Computed values

When α-AlNaO₂ is calculated with DFT (PBEsol) (remark: doubtful), the hole effective mass mh* harmonically averaged over directions is 2.277 m₀. When CsSr2AsI2 [P-6m2] is calculated with PET-MAD-S 1.6 (machine-learned potential), the softest optical mode frequency at q = 0 (negative if unstable) is 40.80 cm^-1. We ran B3LYP on the strontium hafnium oxide SrHfO₃ [R3m] (at p = 20 GPa) and found that its calculated smallest direct gap is 6.075 eV. When SrHfO3 (Pnma) is measured, the band gap is 6.1 eV (film, spectroscopic ellipsometry). When CoNi3Si4 [R3] is calculated with BLYP, the N(E) within ~0.2 eV of EF is 0.401 states/eV per atom. We ran DFT (PBE) on Ca₂MnZn₂Ga₉ intermetallic [C222] and found that its net magnetization is 0.24 μ_B/atom. We ran WC on W3Mo5N8 [P-3m1] and found that its N(E) within ~0.4 eV of EF is 0.389 states/eV per atom. We ran DFT (PBEsol) on the lutetium platinum gallium antimonide Lu₂Pt₈GaSb [R3m] (at p = 5 GPa) and found that its ΔV/V is -2.786 %. We ran PET-OMat-S (machine-learned potential) on As₃Ga₂In₄P₃ [Cm] (+5.4% [001]/[010] shear strain) and found that its E_strain is 5.003 meV atom⁻¹ and its shear stress σs is 1.137 GPa.